compound  space group  system  method  calculated smallest direct gap [eV]  experimental value
BaCaZnAs2  Cmc21  (110) surface, 16.7 Å film  HSE06  1.443  -
Lu2Ge2O7(110) surface  C2/m  5.4 Å thick film  HSE06  5.030  -
ordered SrSe0.8Te0.2(100) surface  I4/m  9.9 Å thick film  PBEsol  2.261  -
ThNF  R-3m  -  PBEsol  2.194  band gap 3.0 eV (approximate experimental value)
Pb3SSe2(010) surface  P2_1/m  8.5 Å thick film  HSEsol  1.843  -
ordered ZrSe1.5Te0.5  Cc  two-dimensional crystal, 2L  HSE06+D3  0.678  -
LiAuC2(11-20) surface  P-6m2  16.9 Å thick film  HSE06  2.068  -
AuGaSe2(101) surface  P4_2/m  13.2 Å thick film  HSEsol  3.033  -